Simulation summary

Q: What does r²SCAN give for the LaYRuPd (110) surface (F-43m, no. 216) (9.9 Å thick layer)?
A: The work function is 3.22 eV.

Task: estimate the r²SCAN result for a neutral Ca vacancy (9-fold site) in Ca3Mg2Cu2P4 (P-3m1) (33-atom cell).
Answer: computed widest gap near the Fermi level 0.693 eV and computed gap between filled and empty levels 0.000 eV

Task: estimate the LDA result for Ru2AlSi (P4/mmm, no. 123).
Answer: density of states within about 0.2 eV of the Fermi level 0.446 states/eV per atom and mean Fermi velocity 5.492 10⁵ m/s

Q: What does r²SCAN give for Al4N2PAs (P3m1)?
A: The lattice constant a is 3.525 Å, the lattice constant c is 11.52 Å, the density is 3.241 g/cm³, the mean distance to the nearest neighbour is 2.050 Å and the shortest distance between two atoms is 1.859 Å.

Q: What does PBEsol give for the Zr2S3 (010) surface (C2/m, no. 12) (21.4 Å thick layer)?
A: The work function is 4.22 eV.

Q: What does TM give for the La2SbSe (11-20) surface (R-3m, no. 166) (6.6 Å thick layer)?
A: The density of states within about 0.2 eV of the Fermi level is 0.468 states/eV per atom.

Q: What does r²SCAN give for the Ta3NbC (110) surface (C2/m, no. 12) (12.5 Å thick layer)?
A: The work function is 3.50 eV.

Task: estimate the LAK result for KBiS2 (P-3m1).
Answer: computed smallest direct gap 2.408 eV
Experimentally, KBiS2 (alloy, Fm-3m) has a band gap of 1.23 eV (diffuse reflectance).

Q: What does PBEsol give for the (001) surface of Ca2Pd6Ga (C2/m) (5.9 Å film)?
A: The density of states within about 0.2 eV of the Fermi level is 0.280 states/eV per atom.

Q: What does PBEsol give for the MnFe3 (100) surface (I4/mmm, no. 139) (3.4 Å thick layer)?
A: The net magnetic moment is 2.83 μB per atom.

Q: What does SOGGA11 give for Hf2NbAl (Cmcm, no. 63)?
A: The density of states within about 0.4 eV of the Fermi level is 0.935 states/eV per atom.

Q: What does r²SCAN give for the La2IrRhB2N2 (001) surface (P-4m2, no. 115) (22.5 Å thick layer)?
A: The surface energy is 1.03 J/m².

Q: What does HISS give for TaIr2RuSi2 (I4mm) (remark: doubtful: the average over energy may be far from the value at the Fermi level itself, and can even change the other way)?
A: The density of states within about 0.4 eV of the Fermi level is 0.148 states/eV per atom.

Task: estimate the MS1 result for an atomically thin sheet of GeP (R-3m, no. 166) (2L).
Answer: computed smallest direct gap 2.157 eV
Experimentally, bulk GeP (C2/m) has a band gap of 0.9 eV.

Task: estimate the r²SCAN result for the Pt3Ni (11-20) surface (R-3m, no. 166) (5.4 Å thick layer).
Answer: mean distance to the nearest neighbour 2.544 Å, distance between the film's outermost nuclei 3.969 Å and shortest distance between two atoms 2.491 Å

Task: estimate the PBEsol result for Ga substituting for Ge in TaMn2Ge (P4/mmm) (12.5% Ga).
Answer: lattice constant a 4.087 Å, lattice constant c 3.075 Å, mean distance from the doped site to its 8 nearest neighbours 2.576 Å and change in volume per atom 0.213 %

Q: What does PBEsol+DMFT give for RuAl8 (I4/mmm, no. 139)?
A: The largest lasting moment of a d shell in the paramagnet is 0.044 μB, the largest instantaneous moment of a d shell is 1.409 μB and the mass enhancement of the quasiparticles is 1.027.

Task: estimate the PET-OMat-S (machine-learned potential) result for Cd at the Ag position in CoNiAgCu (Pmm2, no. 25) (substituted fraction x = 1/8).
Answer: substitution energy -0.17 eV

Task: estimate the LDA result for Hg at the Cu position (site 1 of 2) in enargite-type Cu3PSe4 (substituted fraction x = 1/12) (remark: doubtful: it includes the strain energy of another functional's geometry).
Answer: substitution energy 0.75 eV

Q: What does r2SCAN+D3(BJ) give for a sheet of HfZrTa2Se8 (C2/m) (2 layers)?
A: The density of states within about 0.2 eV of the Fermi level is 0.364 states/eV per atom.

Task: estimate the HSE06 result for the Pb3O4 (100) surface (Pbam, no. 55) (13.6 Å thick layer).
Answer: ionization potential 6.60 eV

Task: estimate the SevenNet-l3i5 (machine-learned potential) result for Sr2TaNbO7 (Amm2, no. 38).
Answer: volume 14.5 Å³ per atom

Q: What does r²SCAN give for the Sc2HfIn3 (101) surface (P4/mmm, no. 123) (6.1 Å thick layer)?
A: The mean distance to the nearest neighbour is 2.998 Å, the distance between the film's outermost nuclei is 5.188 Å and the shortest distance between two atoms is 2.961 Å.

Q: What does r2SCAN+rVV10 give for Pt at the Pd position in Y2PdAs2 (P63mc, no. 186) (substituted fraction x = 1/8)?
A: The substitution energy is -0.14 eV.

Q: What does r²SCAN give for Ru at the Ta position (site 1 of 2) in 6R-TaSe2 (substituted fraction x = 1/8) (remark: doubtful: the cells may differ in a second way, such as a distortion that only some of them made, so their differences needn't come from the stated change)?
A: The density of states within about 0.4 eV of the Fermi level is 0.404 states/eV per atom.

Q: What does r2SCAN+SOC give for Te at the Se position (next to 6 La) in La4YSe5 (I4/mmm, no. 139) (substituted fraction x = 1/25)?
A: The substitution energy is 1.13 eV.

Task: estimate the HSE06 result for EuH2 (Pnma).
Answer: largest spin moment on one atom 6.686 μB

Q: What does SevenNet-l3i5 (machine-learned potential) give for a neutral vacancy on the Pt sublattice in IrPt2S6 (C2/m, no. 12) (27-atom simulation cell, with respect to the elemental phases) (remark: doubtful: it includes the strain energy of another functional's geometry)?
A: The formation energy is 2.76 eV.

Task: estimate the r2SCAN+D3(BJ)+SOC result for the (100) surface of Zr4NbN4 (I4/m) (7.1 Å film).
Answer: work function 2.42 eV

Task: estimate the PBEsol result for Mg2CdO3 (C2/c, no. 15).
Answer: mean distance from Cd to its 6 nearest neighbours 2.295 Å

Q: What does PBEsol give for an atomically thin sheet of Hf3ZrTiSe9Cl (pair arrangement: intermediate)?
A: The lattice constant a is 7.310 Å, the lattice constant b is 15.88 Å, the height between the outermost atoms is 3.404 Å and the shortest distance between the two Cl atoms is 4.962 Å.

Q: What does r2SCAN+SOC give for P at the Te position (site 4 of 5) in Ti3Te5 (P-1, no. 2) (substituted fraction x = 1/20)?
A: The density of states within about 0.4 eV of the Fermi level is 0.650 states/eV per atom.